r2SCAN+U predicts that V8Si3O16 in P-4m2 has a calculated band gap of 0.6 eV.

r2SCAN meta-GGA gives Ge2N in P-1 a calculated band gap of 0.6 eV.

HSE06 hybrid DFT gives magnesium metagermanate in R3c a calculated band gap of 4.6 eV. In the lab, MgGeO3 (Pbca) shows an optical gap of 5.68 eV (polycrystal, 295 K, diffuse reflectance).

r2SCAN meta-GGA gives ordered Hf0.5Zr1.5C in P-3m1 a calculated band gap of 0.0 eV.

r2SCAN meta-GGA predicts that Sc5Hf5Si6 in Amm2 has a calculated band gap of 0.0 eV.

HSE06 hybrid DFT predicts that Cs2AgScF6 in Fm-3m has a calculated band gap of 5.7 eV.

r2SCAN meta-GGA gives Cr2Be17 in R-3m a calculated band gap of 0.0 eV.

r2SCAN meta-GGA gives TiMn2Pd2 in Immm a calculated band gap of 0.0 eV.